| crystal | space group | case | theory | remark | result | experiment |
|---|---|---|---|---|---|---|
| AlSe | - | isolated sheet, uniaxial ε = +0.75% along the shortest lattice translation | r2SCAN | - | theoretical electronic band gap 1.90 eV | - |
| AgSbSeTe | P3m1, No. 156 | under biaxial strain of -1% in the (0001) plane | SCAN | doubtful | theoretical minimum vertical band gap 0.552 eV | - |
| alpha-GaPO4 | - | - | BLYP | doubtful: it includes the strain energy of another functional's geometry | ΔE (vs. C2221 phase) 9.42 meV atom⁻¹ | - |
| Zr3HfO8 | Pmm2, No. 25 | - | PBEsol | doubtful | hole eff. mass (directional harmonic avg.) 1.716 m0 | - |
| NbTiCrN3 | P3m1, No. 156 | - | PBEsol | doubtful | ΔE_f -1.12 eV per atom | - |
| GeSe | - | isolated sheet, both in-plane lattice constants changed by +3% | PW91 | - | IP 5.00 eV | - |
| C15 Fe2Zr | - | - | EAM (force field) | - | Voigt–Reuss–Hill shear modulus 101.8 GPa; isotropic Young's modulus in the Voigt–Reuss–Hill (VRH) scheme 262.9 GPa; C11 328.6 GPa; C12 149.5 GPa; C44 111.0 GPa; ν_VRH 0.291 | shear modulus 75.6 GPa (C15 Laves, polycrystal, corrected for porosity, ultrasonic pulse-echo), Young's modulus 186 GPa (polycrystal, sound velocities), Poisson's ratio 0.26 (polycrystal, derived from the sound-velocity E and G of Okada et al.) |
| TiSnBa2O6 | Amm2, No. 38 | - | rigid-ion Morse (force field) | doubtful | average volume per atom 13.4 Å^3/atom | - |
| body-centered cubic Ti | - | - | AM05 | - | density of states within about 0.2 eV of the Fermi energy 2.171 states/eV per atom; Fermi-surface average of v_F 3.095 10⁵ m/s | - |
| Sn2ZnCdO6 | R3, No. 146 | - | SevenNet-l3i5 (machine-learned potential) | - | wavenumber of the lowest-lying optical phonon at the Brillouin zone centre (negative if imaginary) 97.19 cm^-1 | - |
| AuInO | P4/mmm, No. 123 | - | SevenNet-0 (machine-learned potential) | doubtful: it relaxed to a cell whose proportions differ from the given one's by over 8% | average volume per atom 17.6 Å^3/atom | - |
| Sb2Se2Te | R3m, No. 160 | under biaxial strain of +3% in the (0001) plane, other dimensions fixed | PBE+D3(BJ) | - | mean NN distance 2.946 Å; shortest bond length from Sb to its first coordination sphere 2.858 Å; d_max from Sb to its first coordination shell 3.044 Å | - |
| TiAsCl | P3m1, No. 156 | - | optB88-vdW | - | C13 10.68 GPa; C33 38.48 GPa; C44 8.95 GPa | - |
| AgCo | P-6m2, No. 187 | -2.4% [1-100] uniaxial strain | PBEsol | - | density of states within about 0.2 eV of the Fermi energy 1.172 states/eV per atom; Fermi-surface average of v_F 2.965 10⁵ m/s; DOS spin polarization near E_F -75.03 %; largest atomic spin magnetic moment 1.788 μ_B; strain energy 4.382 meV atom⁻¹; uniaxial stress σ (positive in tension) -3.787 GPa | - |
| Li2Ge2O5 | Ccc2, No. 37 | in the Li2Si2O5 lattice | PBE | - | theoretical minimum vertical band gap 3.383 eV | - |
| Se2MoO9 | Cmmm, No. 65 | - | PBE | - | average volume per atom 13.6 Å^3/atom | - |
| tetragonal perovskite TiPbO3 | - | under biaxial strain of +2.4% in the (100) plane, other dimensions fixed | PBE | - | ε_s 31.4 | unstrained TiPbO3 (perovskite, P4mm): static permittivity 200 (approximate value) |
| Hf2ScRbO6 | Amm2, No. 38 | - | PBE | - | average volume per atom 14.2 Å^3/atom | - |
| NiCo5Ir2 | C2/m, No. 12 | - | MACE-MPA-0 (machine-learned potential) | - | compression modulus 237 GPa | - |
| MoPO5 | P4/n, No. 85 | - | PBEsol | - | net spin moment 0.14 μB per atom | - |
| GaInSc2S6 | P-6m2, No. 187 | - | PBEsol | - | ΔE_f -1.13 eV per atom | - |
| Zn2SSe | P3m1, No. 156 | under biaxial strain of -4.5% in the (0001) plane, other dimensions fixed | PBE | without LO-TO splitting | highest phonon wavenumber at q = 0 (without LO–TO splitting) 322 cm^-1 | - |
| Al7P4As3 | Cm, No. 8 | - | PBE | - | theoretical minimum vertical band gap 1.793 eV | - |
| InAl2N3 | P-3m1, No. 164 | under biaxial strain of -1% in the (0001) plane | LDA | - | electron effective mass m* 0.36 m0 | - |